Simulation summary

With optB88-vdW, we obtain for hexagonal Sc2AsTe (P63/mmc, No. 194) ((0001)-plane biaxial strain: -3%) (remark: without LO-TO splitting) a highest zone-center phonon of 272 cm⁻¹. Calculations on rhombohedral AuIrSe2 (R-3m, No. 166) with DFT (LDA) (remark: without LO-TO splitting) yield a highest zone-center phonon of 284 cm⁻¹. Calculations on monoclinic CaV2O6 (C2/m, No. 12) ((001) in-plane biaxial strain of -4.5%, no out-of-plane cell relaxation) with DFT (r2SCAN) (remark: without LO-TO splitting) yield a highest zone-center phonon of 1012 cm⁻¹. In experiments on unstrained CaV2O6 (C2/m), the highest zone-centre phonon is 958 cm⁻¹ (powder, Raman spectroscopy). With DFT (r2SCAN), we obtain for rhombohedral Sc3InGaN5 (R3m, No. 160) (remark: without LO-TO splitting) a highest zone-center phonon of 664 cm⁻¹. With DFT (r2SCAN), we obtain for tetragonal TiTaO4 (I41md, No. 109) (remark: without LO-TO splitting) a highest zone-center phonon of 820 cm⁻¹. With DFT (r2SCAN), we obtain for cubic antiperovskite Sr3SiO (Pm-3m, No. 221) (remark: without LO-TO splitting) a highest zone-center phonon of 288 cm⁻¹. Calculations on orthorhombic BN (Fmm2, No. 42) (+2.25% [001]/[100] shear strain) with r2SCAN+rVV10 (remark: without LO-TO splitting) yield a highest zone-center phonon of 1387 cm⁻¹. As measured, unstrained BN (hexagonal, P63/mmc) has a highest zone-centre phonon of 1370 cm⁻¹ (Lorentz oscillator parameters from literature infrared data). With DFT (r2SCAN), we obtain for pyrite-type GeN2 (remark: without LO-TO splitting) a highest zone-center phonon of 984 cm⁻¹. Calculations on rhombohedral Bi ((11-20)-plane biaxial strain: +1.6%) with DFT (LDA) (remark: without LO-TO splitting) yield a highest zone-center phonon of 99 cm⁻¹. In experiments on unstrained Bi (rhombohedral, R-3m), the highest zone-centre phonon is 100 cm⁻¹ (inelastic neutron scattering). With HISS, we obtain for monoclinic ZnCuAg4 (C2/m, No. 12) (remark: without LO-TO splitting) a highest zone-center phonon of 179 cm⁻¹. Calculations on trigonal Cs3F2Br (P-3m1, No. 164) ((10-10)-plane biaxial strain: -1.5%) with DFT (r2SCAN) (remark: without LO-TO splitting) yield a highest zone-center phonon of 200 cm⁻¹. Calculations on monoclinic InGaAs2 (Cm, No. 8) with SG4 (remark: without LO-TO splitting) yield a highest zone-center phonon of 249 cm⁻¹. With BEEF-vdW, we obtain for trigonal RbKCd2As2 (P-3m1, No. 164) (remark: without LO-TO splitting) a highest zone-center phonon of 166 cm⁻¹. With DFT (r2SCAN), we obtain for orthorhombic Hf2AlSi2 (Immm, No. 71) ((010)-plane biaxial strain: +0.8%) (remark: without LO-TO splitting) a highest zone-center phonon of 457 cm⁻¹. Calculations on tetragonal LaPdZnSi2 (I-4m2, No. 119) with DFT (r2SCAN) (remark: without LO-TO splitting) yield a highest zone-center phonon of 386 cm⁻¹. With PET-OMat-S+D3(BJ) (machine-learned potential), we obtain for rhombohedral As2S2Se (R-3m, No. 166) (lattice fixed to that of Sb2S2Se) (remark: without LO-TO splitting) a highest zone-center phonon of 250 cm⁻¹. With DFT-PBEsol, we obtain for monoclinic CsMgInBr2Cl4 (C2, No. 5) (remark: without LO-TO splitting) a highest zone-center phonon of 299 cm⁻¹. With rev-vdW-DF2, we obtain for tetragonal MnFe2Al3 (P4/mmm, No. 123) (remark: without LO-TO splitting) a highest zone-center phonon of 346 cm⁻¹. Calculations on In3Ge2Bi2 (C2/m) with HSE12s (remark: without LO-TO splitting) yield a highest zone-center phonon of 208 cm⁻¹. Calculations on trigonal ZrAs2O6F2 (P-3m1, No. 164) with SevenNet-0+D3(BJ) (machine-learned potential) (remark: without LO-TO splitting) yield a highest zone-center phonon of 971 cm⁻¹. Calculations on tetragonal In2PBi (I-42d, No. 122) with DFT-PBEsol (remark: without LO-TO splitting) yield a highest zone-center phonon of 299 cm⁻¹. Calculations on tetragonal LiCu2AsS4 (I-42m, No. 121) with hybrid DFT (HSE06) (remark: without LO-TO splitting) yield a highest zone-center phonon of 395 cm⁻¹. Calculations on GaAs (P42/mnm) (+1.2% biaxial strain in the (001) plane) with GFN1-xTB (tight binding) (remark: without LO-TO splitting) yield a highest zone-center phonon of 223 cm⁻¹. As measured, unstrained GaAs (F-43m) has a highest zone-centre phonon of 267.5 cm⁻¹ (zone-centre TO phonon). With DFT-PBEsol, we obtain for PtRh2Al4 (Cmmm) (remark: without LO-TO splitting) a highest zone-center phonon of 381 cm⁻¹. Calculations on monoclinic KRbLaYTe4 (P2/m, No. 10) with DFT (r2SCAN) (remark: without LO-TO splitting) yield a highest zone-center phonon of 163 cm⁻¹. Calculations on CoPd3 (P4/mmm) (-1% biaxial strain in the (001) plane) with MEAM (force field) (remark: without LO-TO splitting) yield a highest zone-center phonon of 290 cm⁻¹. With AM05, we obtain for orthorhombic SrN6 (Fddd, No. 70) (remark: without LO-TO splitting) a highest zone-center phonon of 2137 cm⁻¹. With PET-OMat-S+D3(BJ) (machine-learned potential), we obtain for tetragonal NaBeSb (P4/nmm, No. 129) (remark: without LO-TO splitting) a highest zone-center phonon of 472 cm⁻¹. With PET-OMat-S (machine-learned potential), we obtain for monoclinic Ba2N2I (C2/c, No. 15) (remark: without LO-TO splitting) a highest zone-center phonon of 1272 cm⁻¹. With PET-OMat-S (machine-learned potential), we obtain for InPd2Ga (Cmcm) (remark: without LO-TO splitting) a highest zone-center phonon of 188 cm⁻¹. Calculations on tetragonal Fe2PtPd (P4/mmm, No. 123) ((001)-plane biaxial strain: +1.6%) with EAM (force field) (remark: without LO-TO splitting) yield a highest zone-center phonon of 250 cm⁻¹. With DFT-PBEsol, we obtain for cubic MnGa (P213, No. 198) (lattice fixed to that of MnSi) (remark: without LO-TO splitting) a highest zone-center phonon of 391 cm⁻¹.